First-principles data

At the r²SCAN+rVV10 level, Ni2MnS2 in P-3m1 shows a volume of 14 Å³/atom.
According to r²SCAN+U, hexagonal MnCl in P6<sub>3</sub>/mmc, hexagonal has a volume of 25 Å³/atom.
At the r²SCAN+rVV10 level, Cr3TeIBr6 in P3m1 shows a volume of 28 Å³/atom.
At the r²SCAN+rVV10 level, rhombohedral BiTlCs<sub>2</sub>Br<sub>6</sub> in R-3, rhombohedral shows a volume of 40 Å³/atom.
At the HSEsol level, trigonal Cu<sub>2</sub>CaS<sub>2</sub> in P-3m1, trigonal shows a volume of 17 Å³/atom.
At the PBE level, tetragonal BaI<sub>2</sub> in I4<sub>1</sub>/amd, tetragonal shows a volume of 63 Å³/atom. In experiments on BaI2 (Pnma), the volume is 42.18 Å³/atom (diffraction).
According to r²SCAN+rVV10, cubic Fr<sub>2</sub>LiOsC<sub>6</sub>N<sub>6</sub> in Fm-3m, cubic has a volume of 19 Å³/atom.
At the r²SCAN level, spinel Fe<sub>2</sub>GeO<sub>4</sub> shows a volume of 11 Å³/atom. In experiments on Fe2GeO4 (Fd-3m), the volume is 10.63 Å³/atom (diffraction).